GGA-PBE predicts that Pb2ZrNbO6 [P4/mmm] has a density of electronic states g(E) within roughly 0.2 eV on either side of the Fermi level of 0.362 states/eV per atom.
PET-MAD-S 1.6 (machine-learned potential) gives N3Nb2V [C2/m] a ΔH_f of -1.16 eV per atom.
rev-vdW-DF2 gives MoReS4 [P-6m2] a density of electronic states g(E) within roughly 0.2 eV on either side of the Fermi level of 0.590 states/eV per atom, a spin polarization near E_F of 8.94 % and a largest atomic spin magnetic moment of 0.240 Bohr magnetons.
PET-OMat-S (machine-learned potential) predicts that AuInMnZr [P4mm] (remark: without LO-TO splitting) has a highest optical phonon frequency at Γ of 181 cm⁻¹.
MACE-MPA-0 (machine-learned potential) gives Co4SiGe [P-6m2] a ΔH_f of -0.24 eV per atom.
PBE+D3(BJ) predicts that MgO3Zn2 [P3m1] (+0.75% (0001) biaxial strain) has a computed bandgap of 1.26 eV. As measured, MgO3Zn2 (alloy, P63mc) has a band gap of 3.99 eV (film, optical transmission).
GGA-PBE gives AuCuIn [P3m1] a density of electronic states g(E) within roughly 0.2 eV on either side of the Fermi level of 0.321 states/eV per atom and an average band velocity magnitude at E_F of 9.947 10⁵ m/s.
GGA-PBEsol gives KLiNb2O6 [R32] a ΔH_f of -2.59 eV per atom.
LAK gives CrN6NbRu4 [P-3m1] a magnetization M of 0.10 μB per atom.
GGA-PBEsol gives a 2D slab of PtSe4Sn a computed E_g (direct) of 1.272 eV.
RPBE gives Pb5S4Se [I-4m2] (remark: without LO-TO splitting) a highest optical phonon frequency at Γ of 214 cm⁻¹.
HSE06@PBE predicts that 18H-CSi has a computed bandgap of 2.95 eV. When CSi (4H, P63mc) is measured, the band gap is 3.2 eV (298 K).
r²SCAN gives C6Si5Ta [P3m1] (under biaxial strain of -2.4% in the (11-20) plane, other dimensions fixed) a computed bandgap of 0.00 eV.
GGA-PBE predicts that Al2As3Ga3Sb2 [Imm2] has a crystal density of 4.657 g/cc, an average distance from each atom to its closest neighbor of 2.528 angstrom, a lattice parameter a of 4.198 angstrom, a lattice parameter b of 20.96 angstrom, a lattice constant c of 5.928 angstrom and a mean Sb-site bond distance (CN = 4) of 2.658 angstrom.
r²SCAN gives O8Si3Zr [P3m1] a computed bandgap of 5.07 eV.
WC predicts that In5AlSb6 [P-4m2] (remark: doubtful: it includes the strain energy of another functional's geometry) has a ΔH_f of -0.08 eV per atom.
GGA-PBEsol predicts that CdIrLi2 [F-43m] has a stiffness matrix element C44 of 52.42 GPa and a Poisson's ratio from the Hill-averaged bulk and shear moduli of 0.381.
GGA-PBEsol predicts that Ge2Si2C [R3m] (-2% biaxial strain in the (0001) plane) has an average volume per atom of 16.4 Å3/atom.
PBE+U gives CdCoO4V [Pmmn] a ΔH_f of -1.78 eV per atom.
DFT-LDA predicts that CdCr2Te4 [Fd-3m] has a density of electronic states g(E) within roughly 0.4 eV on either side of the Fermi level of 0.248 states/eV per atom, a spin polarization near E_F of 39.28 % and a largest atomic spin magnetic moment of 2.915 Bohr magnetons.
GGA-PBEsol gives SiTi [Fm-3m] (-0.5% (001) biaxial strain) (remark: without LO-TO splitting) a highest optical phonon frequency at Γ of 418 cm⁻¹.
DFT-LDA predicts that Ti2TaMoAl12 [P4/mmm] (+3% shear strain between [110] and [001]) has a density of electronic states g(E) within roughly 0.4 eV on either side of the Fermi level of 0.357 states/eV per atom.
DFT-LDA predicts that ScPb2SbO6 [Imm2] (-1.6% biaxial strain in the (100) plane) has an electron effective mass of 0.33 m_0.
GGA-PBE predicts that Ca2MoO6Ti [Fm-3m] has a crystal density of 4.410 g/cc, an average distance from each atom to its closest neighbor of 2.122 angstrom, a lattice parameter a of 7.840 angstrom and a mean Ca-site bond distance (CN = 12) of 2.772 angstrom.
MACE-MPA-0 (machine-learned potential) gives CN3Ta2V2 [C2/m] a G_Hill of 136.3 GPa, an E_Hill of 342.6 GPa, a Poisson's ratio from the Hill-averaged bulk and shear moduli of 0.257, a longitudinal acoustic velocity (polycrystalline average) of 6.192 km/s, a speed of sound (shear waves, polycrystal) of 3.542 km/s and an elastic-constant Debye temperature T_D of 545.8 K.
TPSS predicts that LaZr3Si4 [Pm] (-2.25% biaxial strain in the (001) plane) has a density of electronic states g(E) within roughly 0.2 eV on either side of the Fermi level of 0.428 states/eV per atom.
GGA-PBEsol gives B2 AlRu [Pm-3m] (-2.4% (001) biaxial strain) a crystal density of 8.267 g/cc, an average distance from each atom to its closest neighbor of 2.558 angstrom, a shortest bond length from Al to its first coordination sphere of 2.558 angstrom, a d_max from Al to its first coordination shell of 2.558 angstrom and a strain perpendicular to the (001) plane of 2.421 %. When unstrained AlRu (B2, Pm-3m) is measured, the density is 7.95 g/cm³.
DFT-LDA predicts that MoS8V2W [Pmm2] (+1.5% (010) biaxial strain) has a strain energy of 5.812 meV/atom and an average in-plane normal stress (+ tensile, − compressive) of 3.812 GPa.
rev-vdW-DF2 gives RhCo [P-6m2] (+3% biaxial strain in the (0001) plane) a computed bandgap of 0.00 eV.
GGA-PBEsol gives hcp Al [P63/mmc] (remark: without LO-TO splitting) a highest optical phonon frequency at Γ of 302 cm⁻¹.
HSE06@PBE gives ZnAl2O4 spinel [Fd-3m] (+1.5% uniaxial strain along [111]) a computed E_g (direct) of 5.782 eV.
PET-OMat-S (machine-learned potential) predicts that Ru5Rh [P-3m1] has an average volume per atom of 13.8 Å3/atom.